Calculated properties

Crystal	Symmetry	System	Theory	Remark	Highest-frequency Γ mode without LO–TO splitting [cm^-1]	experiment
Ga4Al2N3As3	#156	-	PET-MAD-S 1.6 (machine-learned potential)	without LO-TO splitting	753	-
Ti2Si3C5	#160	-	PET-MAD-S 1.6 (machine-learned potential)	without LO-TO splitting	847	-
GeSiC2	#115	-0.75% biaxial strain in the (001) plane	DFT-PBE	without LO-TO splitting	774	-
CsCl-type MgPd	-	-	r2SCAN+rVV10	without LO-TO splitting	249	-
Lu2InGaO6	#187	-	MACE-MPA-0 (machine-learned potential)	without LO-TO splitting	661	-
Ag3Zn3CdSn	Pmm2	-	SevenNet-0 (machine-learned potential)	without LO-TO splitting	175	-
CdSnNAs	#160	-	PET-OMAD-S (machine-learned potential)	without LO-TO splitting	405	-
Ca2BiNbO6	P4/mmm	-	MACE-MPA-0 (machine-learned potential)	without LO-TO splitting	687	-
HfTaN2	P-6m2	on the lattice of HfWN2	PET-OMat-S (machine-learned potential)	without LO-TO splitting	583	-
trigonal Se	#154	-	PBEsol+D3	without LO-TO splitting	200	highest zone-centre phonon = 237 cm⁻¹ (trigonal, A1 mode, Raman scattering)
LiCuH2	#123	-	optB88-vdW	without LO-TO splitting	943	-
Sr2HfNbO6	#123	-	MACE-MPA-0 (machine-learned potential)	without LO-TO splitting	709	-
wurtzite AlAs	P63mc	+1% biaxial strain in the (0001) plane	revPBE+D3(BJ)	without LO-TO splitting	372	unstrained AlAs (zinc blende, F-43m): highest zone-centre phonon = 363 cm⁻¹ (Raman)
CuAlTe2	#156	-	PET-MAD-S 1.6+D3(BJ) (machine-learned potential)	without LO-TO splitting	380	-
B2 FeCo	Pm-3m	-	WC	without LO-TO splitting	249	-
Na6SbAsO8	#195	-	MACE-MPA-0 (machine-learned potential)	without LO-TO splitting	748	-
GaAlAsSb	R3m	+4.5% shear strain between [0001] and [1-100]	PET-OMat-S+D3(BJ) (machine-learned potential)	without LO-TO splitting	361	-
CdHgW2O8	#3	-	PET-OMAD-S (machine-learned potential)	without LO-TO splitting	860	-
MgO	-	+1% biaxial strain in the (001) plane	DFT-PBE	without LO-TO splitting	389	unstrained MgO (rocksalt, Fm-3m): highest zone-centre phonon = 401 cm⁻¹ (powder, IR absorption)
hcp Rh	P63/mmc	-	MACE-MPA-0 (machine-learned potential)	without LO-TO splitting	222	-
SnSiGe2	#25	-	PET-MAD-S 1.6 (machine-learned potential)	without LO-TO splitting	358	-
CsRbGeBrI5	#44	-	PET-OMAD-S (machine-learned potential)	without LO-TO splitting	180	-
ScBN2	#38	-	rev-vdW-DF2	without LO-TO splitting	1180	-
GaIn3N4	P-43m	-	PBEsol+D3(BJ)	without LO-TO splitting	633	-
corundum-type Ga2O3	-	-	DFT-PBEsol	without LO-TO splitting	669	Ga2O3 (corundum, R-3c): highest zone-centre phonon = 686.7 cm⁻¹ (film, Raman scattering)
KCdI3	#221	at 4 GPa	CHGNet 0.3.0 (machine-learned potential)	without LO-TO splitting	119	-
TiN	-	-	DFT (r2SCAN)	without LO-TO splitting	525	-
LiTi3S6	P-3m1	-	GFN1-xTB (tight binding)	doubtful: it relaxed to a cell whose proportions differ from the given one's by over 8%; without LO-TO splitting	421	-
rock-salt PbS	-	-	DFT-PBEsol	doubtful; without LO-TO splitting	62	highest zone-centre phonon = 65.04 cm⁻¹ (300 K, zone-centre TO phonon)
Pb4C3Ge	P-43m	-	DFT (r2SCAN)	without LO-TO splitting	463	-
TiO2-II	-	-1% uniaxial strain along [001]	SevenNet-l3i5+D3(BJ) (machine-learned potential)	without LO-TO splitting	792	unstrained TiO2 (rutile, P42/mnm): highest zone-centre phonon = 826 cm⁻¹ (B2g, highest Raman-active mode)
CdPbO2	-	two-dimensional crystal	DFT (LDA)	without LO-TO splitting	519	-